At the DFT (LDA) level, Cl2MoP2W (P-6m2, No. 187) shows a density of states within about 0.2 eV of the Fermi energy of 0.712 states/eV per atom.
At the SevenNet-l3i5 (machine-learned potential) level, potassium gold chloride (KAuCl2) (Amm2, No. 38) (remark: without LO-TO splitting) shows a highest-frequency Γ mode without LO–TO splitting of 195 1/cm.
At the DFT-PBEsol level, AgIn3 (P63/mmc) shows a theoretical density of 7.170 g/cm3, an average nearest-neighbour interatomic distance of 2.859 angstrom, a cell length a of 8.959 angstrom, a unit-cell parameter c of 3.014 angstrom and a mean bond length between the Ag site and its 8 nearest neighbours of 2.898 angstrom.
At the DFT-PBEsol level, intermetallic IrCu2Al3 (Cmmm, No. 65) (+3.6% biaxial strain in the (001) plane) shows a computed energy band gap of 0.00 eV.
According to DFT (LDA), intermetallic Li2Sr (Fd-3m, No. 227) has a ΔE_f of 0.01 eV per atom.
According to EAM (force field), Fe6PdNi (P4/mmm) (-4.5% biaxial strain in the (001) plane) (remark: doubtful: it relaxed to a cell whose proportions differ from the given one's by over 8%) has a V/N of 11.7 A^3/atom.
According to DFT (LDA), a 2D sheet of molybdenum zirconium tantalum selenide (MoZrTaSe6) has a maximum atom-resolved spin moment of 0.005 Bohr magnetons.
According to r2SCAN+SOC, niobium silicide (Nb3Si) (P42/n, No. 86) (on the lattice of Zr3Si) has a density of states within about 0.4 eV of the Fermi energy of 0.805 states/eV per atom.
At the optB88-vdW+U level, PbZnI4 (P3m1) shows a computed minimum direct band gap of 1.978 eV.
According to optB88-vdW, intermetallic IrRh (Pmmm, No. 47) (-1% uniaxial strain along [001]) has a density of states within about 0.2 eV of the Fermi energy of 1.135 states/eV per atom.
According to DFT-PBEsol, MnCr2O4 (I41md) (+3% biaxial strain in the (100) plane, other dimensions held) has an average nearest-neighbour interatomic distance of 2.015 angstrom, a distance from chromium to the closest atom in its first coordination shell of 2.006 angstrom and a maximum distance from Cr to its first-shell neighbors of 2.029 angstrom.
At the DFT (LDA) level, rock-salt CdS (Fm-3m) (remark: doubtful: it includes the strain energy of another functional's geometry) shows an energy difference ΔE with respect to the wurtzite phase of 71.03 meV/atom.
According to PBE+D3(BJ), 2H-S2Sn (-1.2% biaxial strain in the (0001) plane) has a cell length a of 3.623 angstrom, a unit-cell parameter c of 5.858 angstrom, a theoretical density of 4.558 g/cm3, an average nearest-neighbour interatomic distance of 2.570 angstrom, a distance from sulfur to the closest atom in its first coordination shell of 2.570 angstrom and a maximum distance from S to its first-shell neighbors of 2.570 angstrom. As measured, unstrained S2Sn (CdI2 type, P-3m1) has a = 3.643 Å (single crystal). As measured, unstrained S2Sn (berndtite, P-3m1) has a density of 4.5 g/cm³ (synthetic).
According to DFT-PBEsol, rutile O2Ti (+2% uniaxial strain along [100], other dimensions held) has a lowest optical-branch frequency at the BZ center (negative for an imaginary mode) of -58.92 1/cm, an orientationally averaged electronic relative permittivity ε_r,∞ of 7.943 and a long-wavelength refractive index n_∞ averaged over polarisation directions of 2.818. In the lab, unstrained O2Ti (rutile, P42/mnm) shows an electronic permittivity of 7 (single crystal, direction not clearly stated) and a refractive index of 2.903 (at 589 nm, higher of two principal indices).
According to RPBE, cubic antiperovskite CMgNi3 has a density of states within about 0.2 eV of the Fermi energy of 0.895 states/eV per atom.
At the DFT (LDA) level, BMnO3 (R-3, No. 148) (remark: doubtful: it includes the strain energy of another functional's geometry) shows a ΔE_f of -2.33 eV per atom.
At the DFT-PBE level, Ge4Si4Ti3Zr (C2, No. 5) (remark: doubtful: it includes the strain energy of another functional's geometry) shows a ΔE_f of -0.47 eV per atom.
According to DFT-PBEsol, zirconium titanium selenide (ZrTiSe4) (P-4m2, No. 115) (at 2 GPa) has a V/N of 21.5 A^3/atom. Measurements on ZrTiSe4 (P2/m) at ambient pressure find a volume of 23.13 Å³/atom (diffraction).
At the DFT-PBE level, Hg2BeTe3 (Imm2) shows a V/N of 31.4 A^3/atom.
At the DFT-r2SCAN level, Cd3Hg3S5Se (P3m1) shows a theoretical density of 6.185 g/cm3, an average nearest-neighbour interatomic distance of 2.564 angstrom, a cell length a of 4.208 angstrom, a unit-cell parameter c of 20.63 angstrom and a mean bond length between the Hg site and its 4 nearest neighbours of 2.598 angstrom.
According to DFT (LDA), yttrium scandium nitride (YScN2) (Cm, No. 8) has a computed energy band gap of 0.00 eV.
According to DFT-PBE, V2TaTiC4 (P2/c) has a density of states within about 0.4 eV of the Fermi energy of 0.427 states/eV per atom.
At the DFT-PBEsol level, B20 NiSi (P213, No. 198) (+2.4% biaxial strain in the (001) plane, other dimensions held) shows an average nearest-neighbour interatomic distance of 2.375 angstrom, a distance from nickel to the closest atom in its first coordination shell of 2.375 angstrom and a maximum distance from Ni to its first-shell neighbors of 2.478 angstrom.
At the PET-MAD-S 1.6 (machine-learned potential) level, GeSi3C3Sn (Pmm2) (+1.5% uniaxial strain along [100]) shows a V/N of 13.6 A^3/atom.